Computed values

compound	space group	system	functional	calculated band gap [eV]	measured
ZnSnO3	C2/m	+3.6% uniaxial strain along [010]	GGA-PBEsol	0.7	unstrained ZnSnO3 (R-3): band gap 3.7 eV (powder, optical absorption)